Computed values

Al$_{20}$NiY$_{11}$O$_{48}$ (F222) by DFT-r2SCAN (remark: the magnetic order is undecided) → highest magnetic moment on any atom 1.95 μ_B, magnetization 0.04 T, ferromagnetic stabilization energy relative to the lowest competing magnetic order 0.0 meV per magnetic atom
Tb3ThN4 (Cmmm), (201) surface by the study of adsorption in HSE06+D4 (starting from r2SCAN's structures) → adsorption energy ΔE_H calculated with HSE06+D4 -0.31 eV
Ca$_{2}$Ge$_{3}$O$_{8}$ (C2/m) by DFT-r2SCAN → calculated minimum direct energy gap 4.23 eV
CrPr$_{7}$Cs$_{24}$O$_{24}$ (Cm) by DFT-PBEsol → V/N 27.1 A^3/atom
Zr$_{4}$Bi$_{2}$O$_{11}$ (C2/c) by DFT-r2SCAN → calculated minimum direct energy gap 3.65 eV
NiSiO3 (R-3) by r2SCAN+U+rVV10 → formation enthalpy -2.28 eV atom⁻¹
Sc2Ti2O7 (C2/m) by DFT-r2SCAN → E$_{ST}$(h⁺) 0.69 eV, single-particle level of the hole polaron measured from the VBM 1.92 eV
IrLaGe (I4$_{1}$md) by DFT-r2SCAN → calculated E$_{gap}$ 0.00 eV [lab value: band gap 0 eV (tI12 (LaPtSi), a metal, no gap)]
LiNdBi (Pnma), (111) surface by r2SCAN+rVV10 → surface energy σ 0.92 J/m^2
IrBaO$_{3}$ (C2/c) by DFT-r2SCAN → mass per unit volume 9.15 g cm⁻³, E$_{compound}$ − E$_{competing}$ phases 36 meV/atom, cohesive energy (E$_{coh}$) 5.33 eV atom⁻¹, N(E$_{F}$) 0.40 per eV per atom [lab value: density 9.17 g/cm³ (6H, crystallographic density)]
bismuthinite (Bi$_{2}$S$_{3}$) (Pnma) by r2SCAN+rVV10 → formation enthalpy -0.44 eV atom⁻¹ [lab value: formation enthalpy -143.1 kJ/mol, or -0.2966 eV/atom (orthorhombic, 298 K)]
W2MnB2 (P4/mbm), (310) surface by DFT-r2SCAN → surface energy σ 3.35 J/m^2
Cu4O3 (I41/amd), (112) surface by RPBE (remark: on (112), next to Cu) → activation barrier E$_{a}$ for dissociating gaseous O$_{2}$ on the surface, calculated with the RPBE functional 0.44 eV
LaMn7O12 (Im-3) by DFT-r2SCAN → highest magnetic moment on any atom 3.41 μ_B, magnetization 1.57 T, unsigned degree of spin polarisation at E$_{F}$ 100 %, ferromagnetic stabilization energy relative to the lowest competing magnetic order 6 meV per magnetic atom [lab value: LaMn7O12 (C2/m): ordered moment 3.86 μB (for Mn, the largest, on the A-site manganese, at 1.5 K, by neutron diffraction, on a powder), net moment 0.2 μB/atom (a remanent moment, at a low temperature, by magnetisation measurements, on a polycrystal)]
natisite-type TiLi$_{2}$SiO$_{5}$ by DFT-HSE06 → calculated minimum direct energy gap 5.59 eV
tetragonal SnTb₂Te (#141) by DFT-HSE06 (remark: 4f levels left out) → calculated E$_{gap}$ 0.00 eV